crystal; space group; case; method; remark; result; experiment
TaW10Mo3As; P3m1; -; r2SCAN meta-GGA; -; bulk modulus 285 GPa; -
ErScBi2(10-10) slab; P-3m1; -; RPBE; on (10−10), N next to Er and Sc, H to Bi and Sc; "barrier to splitting gaseous NH3 in RPBE 0.28 eV; barrier to splitting adsorbed NH3 in RPBE 1.18 eV; transition-state energy for splitting NH3 in RPBE 0.28 eV"; -
Na4Ge2Se; Fd-3m; -; HSE06 hybrid DFT; -; computed band gap 2.1 eV; -
La(OH)2F; P21/m; -; r2SCAN meta-GGA; -; energy of formation -2.6 eV per atom; -
Co3PtO; R-3m; -; r2SCAN meta-GGA; -; bulk modulus 170 GPa; -
W3ReC4; P-6m2; -; r2SCAN meta-GGA; -; "shear modulus 309 GPa; Young's modulus 742 GPa"; -
Ni29Ir2O32(101) slab; Cm; -; r2SCAN+U; -; "adsorption energy of H2O on a metal or metalloid ion -1.15 eV; adsorption energy of NH3 on a metal or metalloid ion -1.86 eV; adsorption energy of H2O on a metal or metalloid ion less that of NH3 0.71 eV"; -
Sr8O7(O2); Immm; -; r2SCAN meta-GGA; -; net moment 0.0 μB per atom; -
CsZr2(AsO4)3; R-3c; -; r2SCAN+rVV10; -; "density-of-states mass of the electrons 1.86 mₑ; density-of-states mass of the holes 9.90 mₑ; electrons' least distance to the next band, among the states near their edge 0.03 eV; electron mass in the lightest direction 2.06 mₑ; electron mass in the heaviest direction 2.53 mₑ; distance from the electrons' edge to the other spin's 0.00 eV"; -
HfCoSn(100) slab; F-43m; -; r2SCAN meta-GGA; -; adsorption energy of whole NH3 in r2SCAN -1.04 eV; -
T2-MgAl2C2; -; -; G0W0 with the Wannier-Mott model (from r2SCAN); with the binding by the Wannier-Mott model; energy of the lowest direct exciton by G0W0 and the Bethe-Salpeter equation 4.02 eV; -
HgSi2O4; P-3m1; -; HSE06 hybrid DFT; -; energy of formation -2.5 eV per atom; -
AsTe2; C2/m; -; r2SCAN+D4; -; "density 6.14 g/cm³; energy above competing phases 60 meV/atom; states at Fermi level 0.37 per eV per atom"; -
W2O5(SO4); P21/c; -; HSE06+D3; -; energy of formation -1.7 eV per atom; -
CuAl2Cr3S8; R3m; -; r2SCAN meta-GGA; -; "shear modulus 50 GPa; Young's modulus 128 GPa"; -
BaHfP2(10-14) slab; R-3m; -; r2SCAN meta-GGA; -; work function 3.4 eV; -
NaLi5MgTe4; P21/m; -; optB86b-vdW; -; net moment 0.0 μB per atom; -
Ti4Re3Pd(101) slab; P4/mmm; -; r2SCAN meta-GGA; -; surface energy 2.9 J/m²; -
RbKCu2Te2; P-3m1; interstitial H; the study of a defect (r2SCAN, against HSE06's band edges, with one trapped carrier's self-interaction removed); -; defect's formation energy in mid-gap, under the growth that favours it 1.26 eV; -
GdSnTaO6; P21/c; -; HSE06 hybrid DFT; -; computed least direct gap 4.65 eV; -
Fe; Im-3m; no spin; r2SCAN+rVV10; -; computed band gap 0.0 eV; Fe (Im-3m): band gap 0 eV (a metal, no gap)
β-Li3VO4(110) slab; -; -; r2SCAN+U+rVV10; -; surface energy 0.7 J/m²; -
Sr4HfIr2TaO12; R-3; -; r2SCAN meta-GGA; -; "density 8.36 g/cm³; energy above competing phases 9 meV/atom; cohesive energy 6.20 eV/atom; states at Fermi level 0.31 per eV per atom"; -
In4Se3S3; P3m1; -; r2SCAN+rVV10; -; volume 26 Å³ per atom; -